First-principles data

Measurements on CdBa2B6O12 (R-3) find a band gap of 4.59 eV (powder, UV-vis-NIR diffuse reflectance). With DFT-HSE06, we obtain for rhombohedral CdBa2B6O12 in R-3, no. 148 a calculated band gap Eg of 6.34 eV. With DFT-HSE06, we obtain for tetragonal BeCu2S2 in P41212, no. 92 a calculated minimum direct band gap of 2.07 eV. With DFT-r2SCAN, we obtain for rhombohedral Y2LiKO4 in R3m, no. 160 a net magnetic moment μ of 0.00 μB per atom. As measured, Pd3Ta (I4/mmm) has a formation enthalpy of -144.4 kJ/mol, or -0.3742 eV/atom (direct synthesis calorimetry at 1473 K). Calculations on D022 Pd3Ta with r²SCAN+rVV10 yield a formation energy of -0.49 eV/atom. Calculations on the tetragonal Pb3NiBa (1 1 2) surface in I4mm, no. 107 (no spin) with r²SCAN+rVV10 yield an E_surf of 0.71 J m-2. With DFT-PBE, we obtain for monoclinic Al4CuSb3Te2 in C2, no. 5 a net magnetic moment μ of 0.00 μB per atom. With DFT-r2SCAN, we obtain for orthorhombic Zr2Hf in Cmcm, no. 63 a net magnetic moment μ of 0.00 μB per atom. With r²SCAN+rVV10, we obtain for orthorhombic Co4Th4Ba in Pmmn, no. 59 a density of 10.13 g/cc, a signed distance to the hull of all other phases (positive above) of 53 meV per atom, a cohesive energy of 5.38 eV/atom and a DOS at EF of 0.77 per eV per atom. With PBE (216 sites) and PyCCE, we obtain for NV⁻ in 3C-SiC with back Sn at (0, 0, +1)% strain, 2.1% ¹³C and 2.2% ²⁹Si an a_iso(¹³C) at C1 of 74.3 MHz, a nuclear memory count per defect centre of 0.462, an effective transverse relaxation time T2* of 0.904 µs and a T2 of 1.57 ms. With HSE06+D3, we obtain for Y2O2BrCl in P4mm a calculated band gap Eg of 6.07 eV. Calculations on orthorhombic Cu2AgPS4 in Pmn21, no. 31 with DFT-r2SCAN yield a formation energy of -0.34 eV/atom. In experiments on CoO2H (R-3m), the density is 4.931 g/cm³ (heterogenite, calculated from X-ray cell). Calculations on CoO2H in R-3m with r²SCAN+U yield a density of 5.03 g/cc. Calculations on orthorhombic PtMg2 in Pnma, no. 62 with DFT-r2SCAN yield a density of 7.48 g/cc, a signed distance to the hull of all other phases (positive above) of 26 meV per atom, a cohesive energy of 3.75 eV/atom and a DOS at EF of 0.31 per eV per atom. With PBEsol, we obtain for Ru: the Ru(0001) surface with 1 O and 2 H added, structure 8c3b46 an energy relative to the initial configuration of -1.31 eV. Calculations on tetragonal Be4LaKN4 in I4/mcm, no. 140 with DFT-r2SCAN yield a density of 3.56 g/cc, a signed distance to the hull of all other phases (positive above) of -40 meV per atom and a cohesive energy of 5.08 eV/atom. With DFT-r2SCAN, we obtain for rhombohedral CdPbBr3 in R-3, no. 148 a r2SCAN high-frequency relative permittivity of 4.96.